[DFT (r2SCAN)] In2PAs [I-42d]: calculated minimum direct band gap = 0.611 eV
[DFT (r2SCAN)] NbTa2C3 [P-3m1], on the lattice of HfTa2C3: average DOS within approximately ±0.2 eV of the Fermi level = 0.324 states/eV per atom, orientationally averaged unscreened plasma frequency = 7.418 eV, basal-plane Drude plasma energy ħω_p = 7.474 eV, Drude plasma frequency for light polarized along c = 7.303 eV, orientation-averaged ρλ product = 7.720 10⁻¹⁶ Ω m², ρ_0λ along c = 8.096 10⁻¹⁶ Ω m²
[GW (G0W0 from LDA)] rock-salt SrS [Fm-3m], +3.6% biaxial strain in the (001) plane, other dimensions held: calculated energy band gap = 4.13 eV [observed: unstrained SrS (face-centred cubic, Fm-3m): band gap 4.3 eV]
[DFT (LDA)] strontium gold antimonide (SrAuSb) [P63/mmc]: volume per atom = 26.4 Å³/atom [observed: volume 27.40 Å³/atom (diffraction)]